DFT results

## gadolinium aluminate (#167), +1% uniaxial strain along [1-100]
rigid-ion Morse (force field) results
remark: doubtful: the cells may differ in a second way, such as a distortion that only some of them made, so their differences needn't come from the stated change
cell volume per atom: 11 Å³/atom
lab value: unstrained GdAlO3 (Pnma): volume 10.38 Å³/atom (295 K, diffraction)